{"formula": "magnesium selenite", "sg": "#62", "xc": "DFT-HSE06", "calculated Eg [eV]": 5.61}
{"formula": "Sc2O2Se", "sg": "#164", "xc": "DFT-HSE06", "calculated Eg [eV]": 2.11}
{"formula": "W3ReGeAs5", "sg": "#8", "xc": "DFT-r2SCAN", "calculated Eg [eV]": 0.00}
{"formula": "Ca2CdBr6", "sg": "#148", "xc": "DFT-HSE06", "calculated Eg [eV]": 4.61}
{"formula": "sulvanite-type copper tantalum sulfide", "expt.": "optical gap = 2.7 eV (at an unstated temperature, by optical absorption)", "xc": "DFT-r2SCAN", "calculated Eg [eV]": 2.09}
{"formula": "Nb2MoO6(SeO4)2", "sg": "C2", "xc": "HSE06+D3", "calculated Eg [eV]": 3.99}
{"formula": "Ba2Ca(O2)3", "sg": "#15", "xc": "DFT-HSE06", "calculated Eg [eV]": 3.87}
{"formula": "LiIn2S3I", "sg": "#8", "xc": "r2SCAN+rVV10", "calculated Eg [eV]": 1.70}
{"formula": "TlAlSi2P4", "sg": "#111", "xc": "DFT-HSE06", "calculated Eg [eV]": 1.34}
{"formula": "YCuSe2", "sg": "#14", "xc": "DFT-HSE06", "calculated Eg [eV]": 1.78}
{"formula": "LaLuCu2", "sg": "#225", "xc": "DFT-r2SCAN", "calculated Eg [eV]": 0.00}
{"formula": "calcium metavanadate", "sg": "#12", "xc": "DFT-HSE06", "calculated Eg [eV]": 4.44}
{"formula": "Ra2ZnN2", "sg": "#139", "xc": "r2SCAN+rVV10", "calculated Eg [eV]": 0.59}
{"formula": "cadmoselite (cadmium selenide)", "expt.": "band gap = 1.74 eV (300 K)", "xc": "DFT-HSE06", "calculated Eg [eV]": 1.54}
{"formula": "strontium niobium oxynitride", "sg": "#46", "expt.": "SrNbO2N (phase not stated): band gap = 1.8 eV", "xc": "DFT-HSE06", "calculated Eg [eV]": 2.52}
{"formula": "ZrSn2O6", "sg": "#136", "xc": "DFT-r2SCAN", "calculated Eg [eV]": 3.21}